Q: What does GGA-PBEsol give for GeSi2O6 (C2) (+2.4% uniaxial strain along [001])?
A: The lattice parameter a is 8.606 Å, the b-axis lattice constant is 4.922 Å, the c lattice constant is 5.644 Å, the D_calc is 3.123 g/cm3, the average nearest-neighbor distance is 1.640 Å and the mean transverse strain ε_trans is -0.438 %.

Q: What does PBE+D3(BJ) give for VTiS3Se (P3m1)?
A: The magnetization M is 0.13 μB/atom.

Q: What does PET-MAD-S 1.6 (machine-learned potential) give for W3Nb2 (I4/mmm)?
A: The lowest zone-center optical phonon frequency (negative if imaginary) is 93.72 1/cm.

Q: What does HSE06@PBE give for Y2Se3 (Pnma) (ε_biax = +2% in the (001) plane)?
A: The calculated Eg is 1.22 eV.

Q: What does GFN1-xTB (tight binding) give for Pb7SSe3Te3 (Cm) (remark: without LO-TO splitting)?
A: The ω_max(Γ) is 240 1/cm.

Q: What does GGA-PBEsol give for TaNbC2 (P-3m1) (on the lattice of TaNbN2)?
A: The average nearest-neighbor distance is 2.179 Å and the mean bond length between the C site and its 6 nearest neighbours is 2.210 Å.

Q: What does SevenNet-0 (machine-learned potential) give for B19 MoIr (Pmma)?
A: The volume per atom is 15.0 A^3/atom.
As measured, MoIr (Pmma) has a volume of 14.64 Å³/atom (diffraction).

Q: What does r²SCAN give for spinel Cr2MgS4 (using the CdCr2S4 cell parameters) (remark: without LO-TO splitting)?
A: The ω_max(Γ) is 367 1/cm.